[GGA-PBE] Ge1 Hf1 Se1 (No. 129): volume per atom = 19 A^3/atom; vs measured: volume 18.61 Å³/atom (diffraction)
[r²SCAN] Ge1 Li2 Pt1 (No. 216): volume per atom = 13 A^3/atom
[r²SCAN] tetragonal ZrAl3: volume per atom = 17 A^3/atom; vs measured: volume 17.26 Å³/atom (diffraction)
[r2SCAN+rVV10] Rb2PdSb2 (Cmcm): volume per atom = 35 A^3/atom
[r²SCAN] MnCuAs (P-62m): volume per atom = 15 A^3/atom
[r²SCAN] LuRuB2 (Pnma): volume per atom = 12 A^3/atom; vs measured: volume 11.93 Å³/atom (diffraction)
[r²SCAN] C3 Nb2 (No. 220): volume per atom = 10 A^3/atom
[r²SCAN] Al3 Au1 Fe1 (No. 156): volume per atom = 16 A^3/atom